* MoWS2Te2 [P-6m2, #187]: MACE-MPA-0+D3(BJ) (machine-learned potential) incompressibility 44 GPa
* Ta2NbWS8 [P2/m]: PET-MAD-S 1.6 (machine-learned potential) incompressibility 77 GPa
* Zn5Se2Te3 [R3m, #160]: Stillinger-Weber (force field) incompressibility 73 GPa
* HgBe3S3Se [P3m1]: MACE-MPA-0 (machine-learned potential) incompressibility 74 GPa
* selenium [Pm-3m, #221]: SevenNet-l3i5 (machine-learned potential) incompressibility 77 GPa [experiment: Se (hexagonal, P3121): bulk modulus 7.9 GPa (piston displacement)]
* V3Ta5N8 [Fmm2, #42]: MACE-MPA-0 (machine-learned potential) incompressibility 318 GPa
* PdCo5Fe6 [Pmmm, #47]: SevenNet-l3i5 (machine-learned potential) incompressibility 204 GPa
* scandium tantalate [P2/c, #13], at the lattice parameters of DyTaO4: PBEsol incompressibility 110 GPa
* niobium nitride [Fm-3m, #225], at the lattice parameters of HfN: PET-OMAD-S (machine-learned potential) incompressibility 223 GPa [experiment: NbN (Fm-3m): bulk modulus 319 GPa (on a polycrystal)]
* distrontium silicide [Fm-3m, #225], at the lattice parameters of Ca2Si: r2SCAN+D3(BJ) incompressibility 62 GPa
* Fe2Mn [P-3m1, #164]: PET-OMat-S (machine-learned potential) incompressibility 67 GPa
* SnGeSiN4 [Pm, #6]: PET-OMAD-S+D3(BJ) (machine-learned potential) incompressibility 156 GPa
* Ti [Fm-3m]: PET-OMat-S (machine-learned potential) incompressibility 85 GPa [experiment: Ti (P63/mmc): bulk modulus 106.4 GPa (300 K)]
* Sn3Sr [Pm-3m, #221], at the lattice parameters of SrPb3: MACE-MPA-0 (machine-learned potential) incompressibility 24 GPa
* Cu3CdO4 [Pm, #6]: PET-OMat-S (machine-learned potential) incompressibility 96 GPa
* Zn2HgCdS4 [P3m1, #156]: PBEsol incompressibility 67 GPa
* sodalite-type Al6Ca4O12S [I-43m, #217]: PBE incompressibility 89 GPa
* Laves phase CsBi2 [Fd-3m]: LDA incompressibility 34 GPa
* Y6ScInN8 [C2/m]: PET-OMat-S (machine-learned potential) incompressibility 157 GPa
* C15 NaAu2: PET-MAD-S 1.6 (machine-learned potential) incompressibility 74 GPa
* moncheite (platinum ditelluride): PBE+D3(BJ) incompressibility 72 GPa
* Cu2CN2 [I4/mmm, #139]: PBEsol incompressibility 118 GPa
* Co2FeMoP2 [P-62m, #189]: SevenNet-0 (machine-learned potential) incompressibility 181 GPa
* lanthanum bismuthide [Fm-3m, #225]: PBEsol incompressibility 52 GPa [experiment: bulk modulus 52 GPa (rock salt (B1), powder, high-pressure synchrotron XRD)]
* m-hafnium oxide: MACE-MPA-0+D3(BJ) (machine-learned potential) incompressibility 194 GPa [experiment: bulk modulus 195 GPa (X-ray diffraction under pressure)]
* AlB2N2P [P3m1, #156]: MACE-MPA-0 (machine-learned potential) incompressibility 207 GPa
* Hg4CdS5 [I-4m2, #119]: Stillinger-Weber (force field) incompressibility 67 GPa
* KRbH2 [P4/mmm, #123]: PBE incompressibility 13 GPa
* purple plague (AuAl2) [Fm-3m], on the lattice of AuGa2: PBEsol incompressibility 92 GPa
* GeSi9 [R3m, #160]: Tersoff (force field) incompressibility 95 GPa
* GaNi3 [Pm-3m, #221], at the lattice parameters of Ni3Si: PBE incompressibility 245 GPa
* AlNi2Ti2P [R3m, #160]: PET-OMat-S (machine-learned potential) incompressibility 140 GPa